| formula | symmetry | system | method | remark | result | measured |
|---|---|---|---|---|---|---|
| Au₆RhZr₂ (001) surface | C2/m, no. 12 | film 12.5 angstroms in thickness | vdW-DF2 | - | calculated band gap 0.00 eV | - |
| GeLa₅Sn₂ | Pbam, no. 55 | - | PET-OMat-S (machine-learned potential) | - | V/N 33.2 Å³ per atom | - |
| B₄Ir₄RhY₂ | Fmmm, no. 69 | neutral vacancy on the Ir sublattice (site 2 of 2), supercell size: 33 atoms | r2SCAN | - | mean outward displacement of first-shell atoms from the defect site -0.107 Å; largest displacement magnitude among host-lattice atoms 0.204 Å | - |
| BrCl₂F₄IK₄ | Amm2, no. 38 | - | r2SCAN | - | electron effective mass 1.39 m_0 | - |
| CoScSi₂Zr (001) surface | C2/m, no. 12 | film 8.2 angstroms in thickness | HSE06 | - | density of electronic states g(E) within roughly 0.2 eV on either side of the Fermi level 0.657 states/eV per atom | - |
| MgPb2SSe2 | Imm2 | (010) surface, 11.8 Å film | WC | doubtful: it includes the strain energy of another functional's geometry | surface energy 0.20 J m⁻² | - |
| Au₂MoPd₂ | P3̄m1, no. 164 | - | HSE06 | - | density of electronic states g(E) within roughly 0.4 eV on either side of the Fermi level 0.557 states/eV per atom | - |
| La₂SbTe₃ | P4/nmm, no. 129 | - | PBEsol | - | ΔEf -1.36 eV/atom | - |
| GeLa₂Ni₄P₃ | P4̄m2, no. 115 | substitutional Sb impurity at the Ge site, 1 in every 4 substituted | MS1 | - | density of electronic states g(E) within roughly 0.4 eV on either side of the Fermi level 0.504 states/eV per atom | - |
| Co₆IrRh₃Ru₄ | Pm, no. 6 | - | PET-OMat-S (machine-learned potential) | - | polycrystalline shear wave velocity 3.296 km/s; Debye temperature from elastic wave velocities 464.4 K | - |
| FeB | Cmcm | - | HSE06 | - | density of electronic states g(E) within roughly 0.4 eV on either side of the Fermi level 0.289 states/eV per atom; spin polarization near the Fermi level -9.42 %; maximum atom-resolved spin moment 2.895 μB | FeB (Pnma): ordered moment 1.1 μB (for Fe, 4 K, magnetisation) |
| CdO₃Zn₂ | Pm, no. 6 | substitutional Fe impurity at the Zn site (site 2 of 4), 1 in every 8 substituted | LDA | doubtful: the moment doesn't fit the electron count, so bands are partly filled on this k-mesh | calculated occupied-unoccupied gap 0.000 eV | - |
| Ca₃InN₃ (0001) surface | P6₃/m, no. 176 | film 7.5 angstroms in thickness | LDA | doubtful: it includes the strain energy of another functional's geometry | surface energy 0.74 J m⁻² | - |
| α-O₃U (101̄0) surface | P3̄m1, no. 164 | film 9.8 angstroms in thickness | r²SCAN+D3(BJ) | - | electron affinity (EA) 5.77 eV | - |
| AlCuPt (110) surface | F4̄3m, no. 216 | film 4.1 angstroms in thickness | vdW-DF3-opt1 | doubtful: it includes the strain energy of another functional's geometry | surface energy 1.41 J m⁻² | - |
| orthorhombic LaO₃Y | Pnma, no. 62 | substitutional Pb impurity at the Y site, 1 in every 8 substituted | LDA | doubtful: it includes the strain energy of another functional's geometry | substitution energy E_sub 7.60 eV | - |